DFT results

Task: estimate the SCAN result for a (010) slab of YScInN3 (thickness ≈ 7 Å, indices referred to the ordered cell, Al substituted for the outermost Y).
Answer: conduction band minimum below the vacuum level 3.82 eV

As measured, SrTe (Fm-3m) has an electron affinity of 2.4 eV (temperature dependence of conductivity and thermionic emission).
Q: What does HSE06+D3(BJ) give for rock-salt strontium telluride (1 1 0) (7.1 Å thick layer)?
A: The conduction band minimum below the vacuum level is 2.60 eV.

Task: estimate the DFT (PBE) result for InAlN2 (1 1 0) (I-42d) (10.0 Å thick layer).
Answer: conduction band minimum below the vacuum level 4.24 eV

Q: What does DFT (PBE) give for the (11-20) surface of CdZn4S3Te2 (R3m) (8.3 Å film)?
A: The conduction band minimum below the vacuum level is 3.84 eV.

When ZrO2 (phase not stated) is measured, the electron affinity is 2.5 eV.
Task: estimate the DFT (PBEsol) result for ferroelectric orthorhombic zirconia (1 0 0) (5.3 Å thick layer).
Answer: conduction band minimum below the vacuum level 3.60 eV

Task: estimate the r2SCAN meta-GGA result for cristobalite-type boron arsenate (1 0 0) (I-4) (6.9 Å thick layer).
Answer: conduction band minimum below the vacuum level 3.36 eV

Q: What does r2SCAN+rVV10 give for a 2D form of SnSSe (P3m1) (1-layer-thick film) (remark: doubtful)?
A: The conduction band minimum below the vacuum level is 5.40 eV.

Q: What does r2SCAN+rVV10 give for a neutral Se vacancy in a sheet of InGaSeTe (36-atom cell) (remark: doubtful)?
A: The conduction band minimum below the vacuum level is 4.68 eV.

Task: estimate the DFT (PBEsol) result for CdGePAs (11-20) (R3m) (8.1 Å thick layer).
Answer: conduction band minimum below the vacuum level 4.65 eV

Task: estimate the DFT (PBEsol) result for CdZnO2 (11-20) (P3m1) (8.4 Å thick layer).
Answer: conduction band minimum below the vacuum level 5.04 eV

Q: What does DFT (PBEsol) give for gallium niobate (1 0 0) (C2/m) (6.0 Å thick layer)?
A: The conduction band minimum below the vacuum level is 3.92 eV.

Task: estimate the DFT (PBEsol) result for Sc2InN3 (10-10) (P-3m1) (8.4 Å thick layer).
Answer: conduction band minimum below the vacuum level 3.47 eV

Q: What does DFT (PBE) give for the (11-20) surface of Pb3GeSn2 (P3m1) (7.1 Å film)?
A: The conduction band minimum below the vacuum level is 4.01 eV.

Task: estimate the WC result for the (100) surface of Ga3PAs2 (Pmn21) (4.0 Å film).
Answer: conduction band minimum below the vacuum level 3.73 eV

Q: What does DFT (PBEsol) give for the (001) surface of BaLa2HfO6 (P21/c) (4.4 Å film)?
A: The conduction band minimum below the vacuum level is 1.44 eV.

When GeS (Pnma) is measured, the electron affinity is 4.11 eV (photoemission ionisation energy minus band gap).
Q: What does revPBE give for a 2D form of alpha-germanium monosulfide (1-layer-thick film)?
A: The conduction band minimum below the vacuum level is 3.19 eV.

Task: estimate the DFT (PBE) result for the (100) surface of SnSi2Ge3 (I-4m2) (6.1 Å film, hydrogen-capped).
Answer: conduction band minimum below the vacuum level 3.44 eV

Task: estimate the DFT (PBEsol) result for GeSiO4 (1 0 0) (Pmn21) (4.2 Å thick layer).
Answer: conduction band minimum below the vacuum level 6.92 eV

Task: estimate the HSE06 hybrid DFT result for a 2D form of Ge2SiH (Br substituted for the outermost H atoms).
Answer: conduction band minimum below the vacuum level 4.42 eV

Task: estimate the HSE06@PBE result for GeSi3 (1 0 0) (C2/m) (H-passivated thin film, t = 12.7 Å).
Answer: conduction band minimum below the vacuum level 3.56 eV

Task: estimate the DFT (PBEsol) result for a 2D form of WMo2S4TeSe (remark: doubtful).
Answer: conduction band minimum below the vacuum level 3.62 eV

Q: What does DFT-LDA give for cadmium antimonide (0 0 1) (Pbca) (8.5 Å thick layer)?
A: The conduction band minimum below the vacuum level is 4.00 eV.

Q: What does DFT (PBEsol) give for VNiSi (1 1 0) (F-43m) (7.7 Å thick layer)?
A: The conduction band minimum below the vacuum level is 4.87 eV.

Task: estimate the DFT (PBE) result for HZO (0 1 0) (Pmmn) (7.2 Å thick layer).
Answer: conduction band minimum below the vacuum level 2.34 eV